Simulation summary

- InAs (space group P4/nmm): LDA (VWN) (remark: doubtful) density of states within about 0.2 eV of the Fermi level 0.256 states/eV per atom, mean Fermi velocity 4.359 10⁵ m/s
- Ba2Ag5LaSe5S (space group Cm), ε_biax = -0.5% in the (010) plane: r²SCAN longest distance from Ba to its first shell of neighbours 3.364 Å, strain normal to the (010) plane 0.402 %
- PbSi6C2Ge5 (space group R3m): r²SCAN formation energy 0.32 eV per atom
- Li3VS2Se2 (space group Cmm2): vdW-DF2 formation energy -1.24 eV per atom
- ZrTi2Ag (space group P4/mmm): r2SCAN+rVV10 density of states within about 0.2 eV of the Fermi level 0.904 states/eV per atom, mean Fermi velocity 2.319 10⁵ m/s, Drude plasma energy (mean over directions) 3.085 eV, Drude plasma energy (in the basal plane) 3.208 eV, Drude plasma energy (along c) 2.825 eV, resistivity times mean free path, ρλ (mean over directions) 15.96 10⁻¹⁶ Ω m²
- CuFeSb (space group P4/nmm): r2SCAN-L density of states within about 0.2 eV of the Fermi level 0.430 states/eV per atom, spin polarisation near the Fermi level -18.77 %, largest spin moment on one atom 2.575 μB [experiment: ordered moment 1.5 μB (for Fe, neutron powder diffraction)]
- ScZrZn2 (space group Amm2): PET-OMAD-S (machine-learned potential) (remark: without LO-TO splitting) highest zone-center phonon frequency 230 cm⁻¹
- Be3RuTi4 (space group Im-3m): GGA-PBEsol density of states within about 0.4 eV of the Fermi level 0.510 states/eV per atom, shear modulus (Hill average) 84.33 GPa, Young's modulus (Hill average) 213.9 GPa, highest zone-centre vibration of the computed cell 499.8 cm⁻¹, energy of mixing from BeTi and RuTi in the Pm-3m structure 43.24 meV/atom, Poisson's ratio (Hill average) 0.268
- Rh2Ge (space group P-62m): optB88-vdW (remark: doubtful: it includes the strain energy of another functional's geometry) formation energy -0.32 eV per atom
- ordered Ga0.5Al0.5BSb2 (space group Pmm2), +3% biaxial strain parallel to (001), zero out-of-plane strain: PET-OMat-S (machine-learned potential) lowest optical phonon at the zone centre (negative if imaginary) 65.51 cm⁻¹
- VNi2 (space group Cmcm): GGA-PBEsol bulk modulus 232 GPa
- ordered Sr0.5Ca0.5Zn2Bi2 (space group C2/m): SevenNet-l3i5 (machine-learned potential) shear modulus (Hill average) 7.35 GPa, Young's modulus (Hill average) 20.53 GPa, highest zone-centre vibration of the computed cell 123.8 cm⁻¹, energy of mixing from CaZn2Bi2 and SrZn2Bi2 in the P-3m1 structure 1.920 meV/atom, Poisson's ratio (Hill average) 0.396, longitudinal speed of sound in a polycrystal 2.482 km/s
- Y2TeH4 (space group R-3m): HSEsol lowest optical phonon at the zone centre (negative if imaginary) 113.2 cm⁻¹
- ordered HgSn0.5Ge0.5As2 (space group I-42m): GGA-PBEsol density of states within about 0.2 eV of the Fermi level 0.147 states/eV per atom
- Hg2MgZn3S4Se2 (space group Pm): mBJ calculated band gap 1.37 eV
- V3GaO8 (space group Cm): GGA-PBEsol net magnetic moment 0.17 μB per atom